{"formula": "WMo2S5Te", "sg": "P3m1", "xc": "HSE06+D3(BJ)", "remark": "doubtful: it includes the strain energy of another functional's geometry", "ΔH_f [eV/atom]": -0.81}
{"formula": "BaMg3O4", "sg": "Cmmm, No. 65", "xc": "vdW-DF-cx", "ΔH_f [eV/atom]": -2.54}
{"formula": "LaTiGaGe2", "sg": "I-4m2, No. 119", "xc": "SCAN", "remark": "doubtful: it includes the strain energy of another functional's geometry", "ΔH_f [eV/atom]": -0.66}
{"formula": "ScZrIr2", "sg": "P4/mmm, No. 123", "xc": "hybrid DFT (HSE06)", "ΔH_f [eV/atom]": -1.09}
{"formula": "ZnHg3Se2STe", "sg": "Pm", "xc": "r2SCAN+D4", "remark": "doubtful: it includes the strain energy of another functional's geometry", "ΔH_f [eV/atom]": -0.33}
{"formula": "hexagonal La2O3", "sg": "P-3m1", "experiment": "formation enthalpy -1792 kJ/mol (powder, 298.15 K, assessed combustion and solution calorimetry)", "xc": "DFT-PBEsol", "ΔH_f [eV/atom]": -3.47}
{"formula": "Ta3MoSiP3", "sg": "Amm2, No. 38", "xc": "DFT-PBEsol", "ΔH_f [eV/atom]": -0.79}
{"formula": "AlPOS3", "sg": "P1, No. 1", "xc": "DFT (r2SCAN)", "ΔH_f [eV/atom]": -1.19}